{"compound": "CoN", "space_group": "P63mc", "method": "RPA@r2SCAN", "formation energy [eV/atom]": 0.4}
{"compound": "hexagonal ZrCo7", "space_group": "P-6m2", "method": "MACE-MPA-0 (machine-learned potential)", "Hill shear modulus [GPa]": 55.28, "E_Hill [GPa]": 150.8, "stiffness matrix element C11 [GPa]": 257.3, "stiffness matrix element C12 [GPa]": 168.8, "stiffness matrix element C13 [GPa]": 121.7, "stiffness matrix element C33 [GPa]": 330.3}
{"compound": "rhombohedral Sc4Li4Te7Se", "space_group": "R3m", "method": "GW (G0W0@r2SCAN)", "computed minimum direct energy gap [eV]": 1.736}
{"compound": "tetragonal BaSrCa2Bi2O", "space_group": "I4mm", "method": "SevenNet-l3i5 (machine-learned potential)", "stiffness matrix element C44 [GPa]": 13.54, "Poisson's ratio from the Hill-averaged bulk and shear moduli": 0.292, "longitudinal acoustic velocity (polycrystalline average) [km s⁻¹]": 3.291, "S-wave velocity of the polycrystalline material [km s⁻¹]": 1.785, "Debye temperature ΘD from the average sound velocity [K]": 189.1}
{"compound": "trigonal Hf3Ta2WN6", "space_group": "P3m1", "method": "LDA", "D(E) averaged from about 0.4 eV below to about 0.4 eV above EF [states/eV per atom]": 0.324}
{"compound": "Fe2PtNiN", "space_group": "P4/mmm", "method": "PBEsol", "lowest zone-center optical phonon frequency (negative if imaginary) [cm⁻¹]": 117.0}
{"compound": "rhombohedral Hg3Zn2Te5", "space_group": "R3m", "method": "HSE06", "computed minimum direct energy gap [eV]": 0.456}
{"compound": "ZrGeO4", "space_group": "Cmmm", "method": "PBEsol", "formation energy [eV/atom]": -2.6}
{"compound": "orthorhombic NbCu3Al8", "space_group": "C222", "system": "at 12 GPa", "method": "HSE06", "computed band gap Eg [eV]": 0.0}
{"compound": "monoclinic Ge2Sb2Te3S2", "space_group": "Cm", "method": "MACE-MPA-0 (machine-learned potential)", "lowest zone-center optical phonon frequency (negative if imaginary) [cm⁻¹]": -134.2}
{"compound": "triclinic AgInP2SeS5", "space_group": "P1", "method": "TASK", "hole eff. mass (directional harmonic avg.) [m₀]": 1.131}
{"compound": "monoclinic C10H10Br6IN2P", "space_group": "C2/m", "method": "PET-MAD-S 1.6+D3(BJ) (machine-learned potential)", "remark": "without LO-TO splitting", "highest phonon wavenumber at q = 0 (without LO–TO splitting) [cm⁻¹]": 3204}
{"compound": "tetragonal Ca2Ir4ZnSi3", "space_group": "P-4m2", "method": "PBEsol", "V/N [Å^3/atom]": 17}
{"compound": "cubic perovskite CsPbCl3", "system": "+1% biaxial strain in (001), no Poisson relaxation", "method": "PBEsol", "energy relative to the unstrained structure [meV/atom]": 1.207, "average in-plane stress (tensile positive) [GPa]": 0.629}
{"compound": "monoclinic CoPSe", "space_group": "P21/c", "system": "(100)-plane biaxial strain: -1.2%", "method": "r²SCAN", "energy relative to the unstrained structure [meV/atom]": 5.228, "average in-plane stress (tensile positive) [GPa]": -4.661}
{"compound": "orthorhombic Hf4N", "space_group": "Cmce", "system": "at 7.5 GPa", "method": "r²SCAN", "a [Å]": 6.287, "unit cell dimension b [Å]": 11.05, "c lattice constant [Å]": 5.052, "mass density [g/cm³]": 13.78, "mean nearest-neighbour (NN) spacing [Å]": 2.195, "shortest center-to-vertex distance in the N coordination polyhedron [Å]": 2.188}
{"compound": "hexagonal HfZr3P4", "space_group": "P-6m2", "system": "ordered, space group P-6m2, 15% unlike pairs", "method": "PET-OMat-S (machine-learned potential)", "formation energy [eV/atom]": -1.4}
{"compound": "trigonal VWS3Se", "space_group": "P3m1", "system": "at 8 GPa", "method": "MS-PBEl", "net magnetization [μ_B/atom]": 0.1}
{"compound": "monoclinic Fe3Co2PdNi6", "space_group": "Pm", "method": "PBEsol", "formation energy [eV/atom]": 0.0}
{"compound": "orthorhombic SrMgSn2Se4", "space_group": "Cmmm", "method": "LDA", "formation energy [eV/atom]": -1.0}
{"compound": "monoclinic KRbCd2Co2Cl12", "space_group": "C2", "method": "r²SCAN", "V/N [Å^3/atom]": 28}
{"compound": "monoclinic Li2HgSiS3Se", "space_group": "Cm", "system": "ordered, space group Cm, 50% unlike pairs", "method": "PBEsol", "V/N [Å^3/atom]": 21}
{"compound": "rhombohedral NiCu2Sn4", "space_group": "R-3m", "system": "(0001)-plane biaxial strain: -4.5%", "method": "PBEsol", "D(E) averaged from about 0.2 eV below to about 0.2 eV above EF [states/eV per atom]": 0.415, "energy relative to the unstrained structure [meV/atom]": 40.03, "average in-plane stress (tensile positive) [GPa]": -6.909}
{"compound": "hexagonal MgCuSb", "space_group": "P63/mmc", "method": "r²SCAN", "V/N [Å^3/atom]": 20, "experiment": "MgCuSb (F-43m): volume = 19.55 Å³/atom (diffraction)"}
{"compound": "tetragonal UCuP2", "space_group": "I4/mmm", "method": "HISS", "net magnetization [μ_B/atom]": 0.5, "experiment": "saturation moment per atom = 0.245 μB (single crystal, magnetisation)"}
{"compound": "CsLaSTe", "space_group": "R3m", "system": "-2.4% biaxial strain in the (0001) plane", "method": "HSE06", "V/N [Å^3/atom]": 36}
{"compound": "trigonal Zr3CN2", "space_group": "P-3m1", "method": "WC", "D(E) averaged from about 0.4 eV below to about 0.4 eV above EF [states/eV per atom]": 0.295}
{"compound": "tetragonal ZrNbO4", "space_group": "I-4m2", "method": "r²SCAN", "mass density [g/cm³]": 4.985, "mean nearest-neighbour (NN) spacing [Å]": 2.054, "a [Å]": 3.996, "c lattice constant [Å]": 10.35, "Zr-site bond length averaged over the 6 nearest neighbours [Å]": 2.098}
{"compound": "trigonal ZrNbGaC", "space_group": "P3m1", "system": "ordered, space group P3m1, 33% unlike pairs", "method": "r2SCAN+rVV10", "formation energy [eV/atom]": -0.8}
{"compound": "orthorhombic Nb2WCo4Ag", "space_group": "Pmmm", "system": "+1.5% [100] uniaxial strain", "method": "PET-OMat-S (machine-learned potential)", "energy relative to the unstrained structure [meV/atom]": 1.029, "axial stress under uniaxial loading (tensile positive) [GPa]": 1.642}
{"compound": "CH4N2S", "space_group": "P21/c", "method": "optB88-vdW", "computed band gap Eg [eV]": 4.3}
{"compound": "monoclinic LaAg2Zn", "space_group": "C2/c", "method": "PBEsol", "a [Å]": 5.460, "unit cell dimension b [Å]": 12.96, "c lattice constant [Å]": 5.436, "mass density [g/cm³]": 8.300, "mean nearest-neighbour (NN) spacing [Å]": 2.758, "∠(a, c) of the conventional cell [°]": 119.1}